Simulation summary

Calculations on FeAuSi2 (R-3m) with r2SCAN yield a formation energy from the elements of 0.06 eV per atom.
Calculations on BiScSnO5 (Cc) with r²SCAN+rVV10 yield a formation energy from the elements of -2.32 eV per atom.
Experiment gives Ag2Se (P212121) a formation enthalpy of -43 kJ/mol (298 K, thermochemical tables). With r2SCAN, we obtain for Ag2Se (I4/m) a formation energy from the elements of -0.09 eV per atom.
With r²SCAN+U+rVV10, we obtain for NiCo2SnO6 (R3) a formation energy from the elements of -1.36 eV per atom.
With r2SCAN, we obtain for PtV4N3 (P63/mmc) a formation energy from the elements of -1.04 eV per atom.
Experimentally, MoC (P-6m2) has a formation enthalpy of -8.4 kJ/mol (simple hexagonal, 298 K). Calculations on γ-MoC with r2SCAN yield a formation energy from the elements of -0.16 eV per atom.
With r2SCAN, we obtain for ZrTiMn2Ge2 (P-62m) a formation energy from the elements of -0.64 eV per atom.
With r²SCAN+rVV10, we obtain for Ag22Cd14Zn8S9 (Amm2) a formation energy from the elements of -0.32 eV per atom.
With r2SCAN, we obtain for TiMoPt2 (Pmmm) a formation energy from the elements of -0.65 eV per atom.
With r2SCAN, we obtain for Ta4MnC5 (R-3m) a formation energy from the elements of -0.49 eV per atom.
Calculations on NiGaF5 (P21/c) with r²SCAN+U yield a formation energy from the elements of -2.61 eV per atom.
With r2SCAN, we obtain for Ga2B3 (P-3m1) a formation energy from the elements of 0.22 eV per atom.
With r2SCAN, we obtain for ZnAl2SiO6 (Cmcm) a formation energy from the elements of -2.91 eV per atom.
With r2SCAN, we obtain for Sc2Fe3Ru (P63/mmc) a formation energy from the elements of -0.26 eV per atom.
With r2SCAN, we obtain for Co4Zn (R-3m) a formation energy from the elements of 0.04 eV per atom.
Calculations on YGeN2 (Pmm2) with r2SCAN yield a formation energy from the elements of -0.92 eV per atom.